[QSGW] PbAl2ZrO6 in R32: calculated smallest direct gap = 5.084 eV
[SCAN0] cesium hexafluoroiodate(V) in R3̄m: calculated smallest direct gap = 6.276 eV, median energy of the optical transitions = 10.71 eV
[HSE] AuLa₃O₆ in P2/m: calculated smallest direct gap = 3.317 eV
[evGW@r²SCAN] Ta2O5 in C2/m, +0.8% uniaxial strain along [001]: calculated smallest direct gap = 6.215 eV [experiment: unstrained Ta2O5 (Amm2): band gap 4.0 eV (powder, diffuse reflectance)]